O8Sc2TaV (I-4) / r2SCAN+rVV10 / volume 10.6 Å³ per atom
LaScP (I4/mmm) / DFT (PBEsol) / volume 22.6 Å³ per atom
3C-silicon carbide (F-43m) / Tersoff (force field) / volume 9.8 Å³ per atom [lab value: volume = 10.35 Å³/atom (diffraction)]
BaO6SrZr2 (Amm2), +4.5% biaxial strain in the (001) plane / SevenNet-l3i5 (machine-learned potential) / volume 16.0 Å³ per atom
Co3Fe4Ni (Cmmm), -0.5% biaxial strain in the (001) plane / MEAM (force field) / volume 11.5 Å³ per atom
CsCl-type ruthenium monosilicide (Pm-3m) / DFT (PBE) / volume 12.7 Å³ per atom
Co3NiSi4 (R3) / MACE-MPA-0 (machine-learned potential) / volume 10.8 Å³ per atom
CoNi2PtSi4 (Pm), -2% biaxial strain in the (010) plane / DFT (PBE) / volume 12.7 Å³ per atom
aluminum (Fm-3m), at 1.5 GPa / PET-OMat-S (machine-learned potential) / volume 16.1 Å³ per atom [lab value: Al (Fm-3m) at ambient pressure: volume = 16.60 Å³/atom (diffraction)]
Co3Mn (Pm-3m), +0.5% biaxial strain in the (001) plane / MACE-MPA-0 (machine-learned potential) / volume 11.3 Å³ per atom
half-Heusler yttrium platinum bismuthide / DFT (PBEsol) / volume 24.5 Å³ per atom
delta-tantalum nitride / DFT (PBEsol) / volume 10.5 Å³ per atom [lab value: TaN (P6/mmm): volume = 11.28 Å³/atom (diffraction)]